With PBEsol, we obtain for Cu3SbSe3 (Pnma) a cell length a of 7.940 Å, a b-axis length of 10.500 Å and a cell length c of 6.694 Å. Measurements on it find a = 7.987, b = 10.614, c = 6.837 Å (diffraction, on the paper's own axes). With r2SCAN0, we obtain for C15 LaPt2 a volume per atom of 19.7 Å³/atom. In experiments on LaPt2 (Fd-3m), the volume is 19.58 Å³/atom (diffraction). With LAK, we obtain for Ba3Ho2P4S16 (Pbcn) (on the r2SCAN structure) (remark: 4f levels left out) a computed electronic band gap of 2.96 eV. With LC-ωPBE, we obtain for Ba2CuTeO6 (C2/m) (geometry optimized with r2SCAN) a computed electronic band gap of 8.67 eV. With vdW-DF3-opt2, we obtain for palladium cobalt oxide delafossite a volume per atom of 10.3 Å³/atom. Calculations on cubic disodium sulfide (geometry optimized with r2SCAN) with RPA yield an E_form of -1.33 eV atom⁻¹. Experimentally, Na2S (Fm-3m) has a formation enthalpy of -365 kJ/mol (298 K, thermochemical tables). With OFR2, we obtain for millerite (nickel sulphide) (R3m) a net spin moment of 0.00 μ_B/atom. With optB88-vdW, we obtain for molybdenum(II) iodide (Cmce) an E_form of -0.36 eV atom⁻¹. As measured, it has a formation enthalpy of -105 kJ/mol.